Formula & Symmetry & System & observed & Functional & Result \\
\hline
AuInS2 & P-4m2 & - & - & HSEsol & computed smallest direct gap 0.195 eV \\
Al1 B2 Ga1 P4 & Pm & (100)-plane biaxial strain: -0.8% & - & HSE06 & computed smallest direct gap 1.213 eV; energy relative to the unstrained cell 1.819 meV/atom; mean in-plane stress, positive in tension -2.323 GPa \\
Ag2InBS4 & I-4 & - & - & vdW-DF-cx & computed smallest direct gap 1.404 eV \\
Ga4TeS3 & P3m1 & - & - & r²SCAN+D3(BJ) & computed smallest direct gap 0.595 eV \\
Cs1 O1 Sb1 Sr2 & P4/mmm & - & - & HSE06 & computed smallest direct gap 0.413 eV; hole mass (harmonic mean over directions) 0.230 m_e \\
Cu2 La1 S4 Y1 & P$\bar{3}$m1 & (11$\bar{2}$0)-plane biaxial strain: +1.5% & - & M11 & computed smallest direct gap 8.127 eV \\
Al5 C3 N1 & P6$_3$mc & - & - & LDA & computed smallest direct gap 1.681 eV \\
Cd2 Mg2 Se1 Te3 & Fmm2 & - & - & GW (G0W0 from HSE06) & computed smallest direct gap 2.689 eV \\
Br6 K2 S1 & Fm$\bar{3}$m & constrained to the K$_2$SCl$_6$ lattice & - & HSE06 & computed smallest direct gap 2.259 eV \\
CsY2TlSe4 & P-6m2 & -0.5% uniaxial strain along [0001] & - & HSE06 & computed smallest direct gap 3.063 eV \\
Ba2 O6 Pd1 Zr1 & Fm$\bar{3}$m & - & - & TPSSh & computed smallest direct gap 2.211 eV \\
Cd2 Se1 Te2 Zn1 & I$\bar{4}$m2 & constrained to the Hg$_2$ZnSeTe$_2$ lattice & - & TASK & computed smallest direct gap 1.881 eV \\
post-perovskite MgGeO$_3$ & Cmcm & +2.25% uniaxial deformation along [010], cell otherwise fixed & unstrained MgGeO3 (Pbca): optical gap = 5.68 eV (polycrystal, 295 K, diffuse reflectance) & r²SCAN & computed smallest direct gap 3.504 eV \\
C1 S2 & Cmce & - & - & HSE06+D3 & computed smallest direct gap 4.251 eV \\
Ca1 Cd2 Te5 Zn2 & R3m & +0.75% axial strain in the [0001] direction & - & RS-DDH & computed smallest direct gap 1.597 eV \\
S1 Se2 Te2 Zn5 & R3m & - & - & M05 & computed smallest direct gap 2.347 eV \\
La1 O4 V1 & I4$_1$/a & - & - & HSE06 & computed smallest direct gap 4.769 eV \\
MgMoN2 & P63/mmc & - & - & vdW-DF-C09 & computed smallest direct gap 1.650 eV \\
As1 Ca2 O7 V1 & Cm & +1% uniaxial deformation along [100], cell otherwise fixed & - & HSE06 & computed smallest direct gap 5.402 eV \\
Cs1 Rb1 Se1 & P4/nmm & - & - & LDA & computed smallest direct gap 1.788 eV \\
Cl3 P1 & P6$_3$ & 1.5 GPa & - & LDA & computed smallest direct gap 3.174 eV \\
Ba1 Ga2 S2 Se2 & Cccm & - & - & PBEsol0 & computed smallest direct gap 3.973 eV \\
YInS2 & R3m & - & - & r²SCAN & computed smallest direct gap 2.248 eV \\
Cs1 Cu3 S2 & C2/m & constrained to the TlCu$_3$S$_2$ lattice & - & HSE06 & computed smallest direct gap 1.888 eV \\
K2AlTlI6 & R3 & on the lattice of K2ScTlI6 & - & LDA & computed smallest direct gap 2.007 eV \\
Pb4 Se3 Te1 & R$\bar{3}$m & - & - & HISS & computed smallest direct gap 0.984 eV \\
Ga4P2AsSb & P3m1 & - & - & CAM-B3LYP & computed smallest direct gap 2.805 eV \\
In2AlN3 & I-4m2 & -0.75% biaxial strain in the (001) plane & - & M06-HF & computed smallest direct gap 7.844 eV \\
C1 O1 Se1 & R3m & constrained to the COS lattice & - & rev-vdW-DF2 & computed smallest direct gap 3.733 eV \\
Al2 As3 B1 & P3m1 & - & - & HSE06 & computed smallest direct gap 1.208 eV \\
TiNH & F-43m & on the lattice of ZrNH & - & PBEsol & computed smallest direct gap 0.474 eV \\
In1 Li1 Nb1 Te4 Tl1 & I222 & - & - & LDA & computed smallest direct gap 1.052 eV \\